PtPb4 (P4/nbm): theory against experiment

### Volume
| source | value | notes |
|---|---|---|
| PBEsol | 26.53 Å³/atom | calculated |
| r2SCAN+rVV10 | 26.91 Å³/atom | calculated |
| PET-OMat-S (machine-learned potential) | 28.77 Å³/atom | calculated |
| SevenNet-0 (machine-learned potential) | 28.73 Å³/atom | calculated |
| PET-MAD-S 1.6 (machine-learned potential) | 27.93 Å³/atom | calculated |
| MACE-MPA-0 (machine-learned potential) | 28.39 Å³/atom | calculated |
| r2SCAN | 27.57 Å³/atom | calculated |
| PBE | 28.48 Å³/atom | calculated |
| PET-OMAD-S (machine-learned potential) | 26.87 Å³/atom | calculated |
| measured | 26.55 Å³/atom | diffraction |

### Lattice constant a
| source | value | notes |
|---|---|---|
| PBEsol | 6.714 Å | calculated |
| measured | 6.664 Å | diffraction |
| measured | 6.666 Å | powder X-ray diffraction |
| measured | 6.65 Å | D1d |
| measured | 6.695 Å | X-ray diffraction |

### Superconducting temperature
| source | value | notes |
|---|---|---|
| anisotropic Eliashberg theory in r2SCAN | 3.5 K | calculated |
| isotropic Eliashberg theory in r2SCAN | 3.5 K | calculated |
| measured | 2.8 K | tetragonal, related to C16 |
| measured | 2.7 K | roughly |

### Band gap
| source | value | notes |
|---|---|---|
| r2SCAN+SOC | 0.00 eV | calculated |
| r2SCAN+rVV10 | 0.00 eV | calculated |
| SCAN | 0.00 eV | calculated |
| PW91 | 0.00 eV | calculated |
| r2SCAN | 0.00 eV | calculated |
| LAK | 0.00 eV | calculated |
| PBEsol | 0.00 eV | calculated |
| PBE | 0.00 eV | calculated |
| measured | 0 eV | a metal, no gap |

### Lattice constant c
| source | value | notes |
|---|---|---|
| PBEsol | 5.886 Å | calculated |
| measured | 6.009 Å | X-ray diffraction |